Task: estimate the HSE06 hybrid DFT result for ordered AlAs0.5P0.5 (space group P-4m2) (-1% [110] uniaxial strain) (remark: doubtful: it includes the strain energy of another functional's geometry).
Answer: energy relative to the unstrained structure 0.625 meV per atom

Experiment gives SrO (Fm-3m) a density of 5.009 g/cm³ (298 K) and a = 5.134 Å (rock-salt).
Q: What does DFT (PBE) give for rock-salt strontia?
A: The ρ_calc is 4.880 g cm⁻³, the avg. NN distance rNN is 2.603 Å, the a is 5.205 Å and the average distance from the Sr site to its 6 nearest neighbors is 2.603 Å.

Q: What does DFT (PBEsol) give for WMo (space group Cmmm) (+1% uniaxial strain along [001])?
A: The distance from W to its farthest first-shell neighbor is 2.742 Å and the strain averaged over the two transverse directions is -0.303 %.

Q: What does r2SCANh give for I2N2Sr2Ti (space group I4/mmm)?
A: The calculated band gap Eg is 1.0 eV.

Task: estimate the DFT (PBE) result for an atomically thin sheet of tantalum diselenide.
Answer: density of electronic states g(E) within roughly 0.2 eV on either side of the Fermi level 0.791 states/eV per atom

Task: estimate the DFT (PBEsol) result for Cu2SSnTe3Zn (space group P1).
Answer: distance from Cu to its farthest first-shell neighbor 2.580 Å

Q: What does vdW-DF-cx give for Al3B5N8 (space group Pmm2) (at p = 1 GPa) (remark: doubtful)?
A: The hole effective mass (harmonic mean over directions) is 1.255 mₑ.

Task: estimate the PW91 result for B2 FeTi (at p = 4 GPa).
Answer: ⟨vF⟩ 4.217 10⁵ m/s, free-carrier plasma energy averaged over all directions 3.812 eV and orientation-averaged ρλ product 18.95 10⁻¹⁶ Ω m²

Task: estimate the GW (G0W0@PBE) result for lithium scandate (space group P-6m2).
Answer: calculated lowest direct band-gap energy E_dir 5.321 eV

In experiments on In (I4/mmm), the volume is 26.14 Å³/atom (diffraction).
Q: What does DFT-LDA give for indium (space group Im-3m)?
A: The V/N is 25 Å^3/atom.

Q: What does DFT (PBEsol) give for CuAu-ordered GaSb0.5As0.5 (space group P-4m2)?
A: The E_form is -0.2 eV per atom.

Task: estimate the PET-MAD-S 1.6 (machine-learned potential) result for C5Si7 (space group P3m1) (+1.8% shear strain between [1-100] and [0001]).
Answer: energy relative to the unstrained structure 1.204 meV per atom and shear stress σs 1.881 GPa

Q: What does DFT (PBEsol) give for Co3Fe3Pd (space group R3)?
A: The net spin moment is 1.9 μB per atom.

As measured, ScF3 (Pm-3m) has a volume of 16.15 Å³/atom (300 K, diffraction).
Q: What does PET-OMat-S (machine-learned potential) give for scandium trifluoride (space group Pm-3m)?
A: The V/N is 17 Å^3/atom.

Task: estimate the RPBE+SOC result for Pb3S2Se (space group P-3m1).
Answer: calculated band gap Eg 0.0 eV

Task: estimate the DFT-LDA result for PtMoSe3Te (space group P3m1).
Answer: density of electronic states g(E) within roughly 0.2 eV on either side of the Fermi level 0.581 states/eV per atom

Task: estimate the DFT-LDA result for MoSSe (space group P-6m2) (+3% isotropic strain within the (0001) plane).
Answer: energy relative to the unstrained structure 24.61 meV per atom and mean in-plane stress σ∥ (positive = tensile) 7.204 GPa

Task: estimate the rev-vdW-DF2 result for AsB3N2 (space group P-6m2).
Answer: ρ_calc 3.349 g cm⁻³, avg. NN distance rNN 1.787 Å, a 2.553 Å, cell parameter along the c axis 23.79 Å and average distance from the As site to its 3 nearest neighbors 2.415 Å

Q: What does r2SCAN meta-GGA give for Ge2Si2Ti3Zr (space group Pmm2) (at p = 12 GPa)?
A: The density of electronic states g(E) within roughly 0.2 eV on either side of the Fermi level is 0.486 states/eV per atom.

Q: What does Tersoff (force field) give for Si5C3 (space group P-43m) (-1.5% biaxial strain in the (001) plane)?
A: The lowest q = 0 optical phonon frequency ν_opt (minus sign if imaginary) is 406.6 cm⁻¹.

Task: estimate the revPBE result for AuInLi4Pb2 (space group R-3m).
Answer: density of electronic states g(E) within roughly 0.2 eV on either side of the Fermi level 0.319 states/eV per atom

Task: estimate the DFT (PBE) result for Ag2Cu3PdSn2 (space group Pm).
Answer: calculated band gap Eg 0.0 eV

Q: What does r2SCAN meta-GGA give for Ge3Si (space group C2/m) (+2% uniaxial strain along [001])?
A: The lowest q = 0 optical phonon frequency ν_opt (minus sign if imaginary) is 67.99 cm⁻¹.

Q: What does DFT (PBE) give for CeMg (space group Pm-3m) (+1.6% [001] uniaxial strain)?
A: The ⟨vF⟩ is 0.957 10⁵ m/s, the energy relative to the unstrained structure is 0.712 meV per atom and the σ (uniaxial, tension positive) is 0.360 GPa.

Task: estimate the MACE-MPA-0 (machine-learned potential) result for CCo4Fe4N (space group P4/mmm).
Answer: V/N 10 Å^3/atom

Task: estimate the r2SCAN meta-GGA result for rutile tungsten dioxide (space group P42/mnm).
Answer: bulk elastic modulus 316 GPa

Q: What does r2SCAN+rVV10 give for S3Se4TeW4 (space group Cm) (remark: doubtful: it includes the strain energy of another functional's geometry)?
A: The E_form is -0.7 eV per atom.

Task: estimate the DFT (PBEsol) result for Pb3ZrTi2O9 (space group Pmm2) (-0.5% biaxial strain in the (001) plane) (remark: doubtful).
Answer: effective mass of electrons 1.08 mₑ

Q: What does DFT-LDA give for an atomically thin sheet of niobium diselenide (both in-plane lattice constants changed by -0.75%)?
A: The avg. NN distance rNN is 2.569 Å, the height difference Δz between the highest and lowest atoms is 3.350 Å, the shortest Se–neighbor distance in the first coordination shell is 2.569 Å and the distance from Se to its farthest first-shell neighbor is 2.569 Å.

Task: estimate the PBE+D3(BJ) result for MoS3SeV (space group P3m1).
Answer: ρ_calc 5.076 g cm⁻³, avg. NN distance rNN 2.392 Å, a 3.177 Å, cell parameter along the c axis 12.05 Å and average distance from the V site to its 6 nearest neighbors 2.404 Å

Task: estimate the DFT-LDA result for an atomically thin sheet of Cd2Cl6Zn (both in-plane lattice constants changed by +2.4%).
Answer: avg. NN distance rNN 2.480 Å, height difference Δz between the highest and lowest atoms 2.710 Å, shortest Cl–neighbor distance in the first coordination shell 2.444 Å and distance from Cl to its farthest first-shell neighbor 2.604 Å

Q: What does DFT (PBEsol) give for Cs2TeBrF6 (space group Fm-3m)?
A: The V/N is 25 Å^3/atom.